DFT results

crystal, symmetry, case, theory, remark, result, experiment
Pb2SnSe2Te, Imm2, "(100) surface, 8.7 Å film", PBEsol, -, electron affinity (EA) 3.95 eV, -
MoSSe, P-6m2, "neutral Se vacancy, 24-atom cell", HSE06, -, theoretical largest Eg near the Fermi energy 0.757 eV; theoretical highest occupied to lowest unoccupied eigenvalue gap 0.757 eV, "MoSSe (P3m1): optical gap = 1.78 eV (film, 1 layer, 0 K, photoluminescence of the neutral exciton)"
B2 AlCo, -, -, r2SCAN+rVV10, -, "near-Fermi-level density of states (DOS, window half-width ≈ 0.4 eV) 0.455 states/eV per atom; isotropic shear modulus μ (Hill approximation) 136.9 GPa; E_Hill 335.2 GPa; Hill-averaged Poisson ratio 0.225; longitudinal wave speed cL in a polycrystal 7.768 km/s; transverse acoustic velocity vT in polycrystalline form 4.629 km/s", "Young's modulus = 300 GPa (B2, 250 K)"
(11-20) intermetallic PtNiAl3 surface, P3m1, 6.2-Å-thick slab, r2SCAN+rVV10, doubtful: it includes the strain energy of another functional's geometry, specific surface energy 1.88 J m-2, -
nickel tin arsenide NiSnAs2, R3m, "(11-20) slab, 6.0-Å-thick slab", PET-OMat-S (machine-learned potential), -, specific surface energy 0.50 J m-2, -
YCN, C2/m, -, r²SCAN, -, atomic volume 14.2 Å³ per atom, -
Ga2PSb, P3m1, "sulfur-for-antimony substitution, 1 in every 9 substituted", PBE, -, lattice parameter a 4.116 angstrom; length of lattice vector c 6.797 angstrom; average of the 4 shortest interatomic distances from the doping site 2.516 angstrom; relative variation of the volume per atom -1.278 %, -
Hf4Ni4Si3Ge, P-43m, -, MACE-MPA-0 (machine-learned potential), -, bulk modulus K 159 GPa, -